First-principles data

We ran DFT-LDA on a Te_Sb center in AlGaAsSb [Pmm2] (-3% (001) epitaxial strain ({001} in tetragonal indexing), dopant fraction 1/8) and found that its calculated E_gap (HOMO-LUMO) is 0.000 eV.
When Mn substituting for V in NbV2WSi8 [Pmmm] (1 in 4) is calculated with DFT (PBEsol), the DOS near E_F (about ±0.4 eV) is 0.340 states/eV per atom.
When a nanosheet of NbSSe [R3m] (number of layers: 2) is calculated with DFT-LDA, the DOS near E_F (about ±0.2 eV) is 0.892 states/eV per atom.
We ran r2SCAN meta-GGA on a neutral O vacancy (site 2 of 4) in Ba3HfPb2O9 [P4/mmm] (30-atom cell, from the pure elements) and found that its E_form is 3.36 eV.
When a (110)-oriented film of cobalt nickel silicide (CoNiSi₂) (~9 Å thick ({110} of the parent tetragonal lattice)) is calculated with r2SCAN meta-GGA, the DOS near E_F (about ±0.2 eV) is 0.527 states/eV per atom.
We ran SevenNet-l3i5 (machine-learned potential) on the (110) surface of RuNiSi2 [P4/mmm] (4.1 Å film) and found that its surface formation energy is 1.13 J/m².
When ordered GaTe₀.₅Se₀.₅ [P3m1] is calculated with PBE+D3(BJ), the a is 3.937 angstrom and the c lattice constant is 32.40 angstrom.
We ran HSEsol on ordered In₀.₅Ga₀.₅Sb(112̄0) surface [P3m1] (film thickness 4.5 Å) and found that its IP is 5.52 eV.
When the (110) surface of La2Co3 [Cmce] (4.3 Å film) is calculated with DFT (PBEsol), the work function is 2.26 eV.
When a nanosheet of ordered SnS₁.₅Se₀.₅ [Cm] (1L) is calculated with r2SCAN+D3(BJ), the cleavage energy E_cl is 0.28 J/m².
In experiments on AlN (P63mc), the band gap is 6.3 eV (wurtzite, 298 K). We ran SCAN on wurtzite AlN [P6₃mc] and found that its calculated E_gap is 4.76 eV.
When a nanosheet of hafnium zirconium sulfide (Hf₂ZrS₆) [C2/m] (1L) is calculated with PET-OMAD-S+D3(BJ) (machine-learned potential), the cleavage energy E_cl is 0.66 J/m².
We ran PBE+D3 on the (11-20) surface of MgGePAs [R3m] (8.0 Å film) (remark: doubtful: it includes the strain energy of another functional's geometry) and found that its surface formation energy is 0.48 J/m².
We ran vdW-DF-cx on the (001) face of CoNiAl₂ intermetallic [P2₁] (film thickness 18.3 Å) and found that its work function is 4.59 eV.
We ran DFT (PBEsol) on cubic Laves phase Cr₂Nb (remark: doubtful) and found that its DOS near E_F (about ±0.4 eV) is 1.017 states/eV per atom.
When a neutral In vacancy (next to 1 As and 3 P) in In2Ga2AsP3 [R3m] (32-atom cell, from the pure elements) is calculated with DFT (PBE), the E_form is 3.12 eV.
When AlInNSb(112̄0) surface [R3m] (film thickness 3.9 Å) is calculated with PET-MAD-S 1.6 (machine-learned potential), the surface formation energy is 0.26 J/m².
We ran PET-MAD-S 1.6 (machine-learned potential) on a Te_Sb center (next to 1 Ga and 3 In) in GaIn₂AsSb₂ [P3m1] (1-in-12 replacement) and found that its substitutional energy is -0.34 eV.
When anatase-type ZrO₂(100) surface (film thickness 10.1 Å) is calculated with AM05, the IP is 6.35 eV.
We ran MACE-MPA-0+D3(BJ) (machine-learned potential) on a neutral Te_Sb center (next to 6 Te) in Sb₂SeTe₂ [R3m] (35-atom cell, μ_i = μ_i(pure element)) and found that its E_form is 0.60 eV.
When a N_O center (site 6 of 6) in ordered W₀.₅Mo₀.₅O₃ [P2₁/m] (8.33% N doping) is calculated with rev-vdW-DF2, the a is 3.875 angstrom, the b is 3.745 angstrom, the c lattice constant is 14.18 angstrom, the doped-site bond distance d_avg, averaged over the 2 nearest neighbours is 1.962 angstrom and the ΔV_atom/V_atom is 0.854 %.
We ran DFT (PBE) on a (001)-oriented film of PtGa intermetallic (thickness of about 8 Å, with substitution of the outermost Pt by In) and found that its work function is 4.08 eV.
We ran DFT (PBE) on the (100) surface of Ni3Fe [I4/mmm] (7.1 Å film) and found that its work function is 4.67 eV.
We ran DFT-LDA on a Bi_Ti center in TiMg₂GeO₆ [R3] (1-in-4 replacement) and found that its a is 5.043 angstrom, its c lattice constant is 13.60 angstrom, its doped-site bond distance d_avg, averaged over the 6 nearest neighbours is 2.198 angstrom and its ΔV_atom/V_atom is 2.750 %.
In the lab, La2ZnTiO6 (P21/c) shows a band gap of 3.9 eV (powder, diffuse reflectance). We ran DFT (PBEsol) on La2ZnTiO6 [R-3] and found that its calculated maximum bandgap in the neighbourhood of the Fermi energy is 3.024 eV and its calculated E_gap (HOMO-LUMO) is 3.024 eV.
We ran r2SCAN meta-GGA on Li₈SO₃ [Pm3̄m] and found that its ω_max(Γ) of the simulation cell is 749.0 cm-1.
When an In_Ge center in a sheet of GeSb₂Te₄ (1-in-4 replacement) is calculated with DFT (PBEsol), the a is 4.235 angstrom, the thickness between the outermost atoms is 10.77 angstrom, the doped-site bond distance d_avg, averaged over the 6 nearest neighbours is 3.032 angstrom and the change in the in-plane area per atom is 0.951 %.
When a neutral Liᵢ center in ordered Si₀.₅Ge₀.₅ [Cm] (biaxially strained by -2% in the (112̄0) plane ({110} in cubic notation), cell of 32 atoms) is calculated with DFT (PBEsol), the displacement d_max of the most displaced host atom is 0.099 angstrom.
When BiSb₃Se₂Te₄ [Cm] is calculated with DFT (PBE), the lowest optical-branch frequency at the BZ center (negative for an imaginary mode) is 33.64 cm-1.
We ran r2SCAN meta-GGA on a Ga_Cd center (next to 6 Se) in SnCd₂SSe₂ [P3m1] (12.5% Ga doping) and found that its a is 4.045 angstrom, its c lattice constant is 9.849 angstrom, its doped-site bond distance d_avg, averaged over the 6 nearest neighbours is 2.806 angstrom and its ΔV_atom/V_atom is -0.843 %.
We ran DFT (PBE) on VNbAsP(100) surface [Imm2] (film thickness 8.3 Å) and found that its mean NN distance is 2.439 angstrom, its slab thickness d between the centres of the outermost atoms is 7.009 angstrom and its shortest interatomic distance is 2.340 angstrom.
When HgCdSeTe(112̄0) surface [R3m] (film thickness 6.7 Å) is calculated with DFT (PBEsol), the IP is 5.26 eV.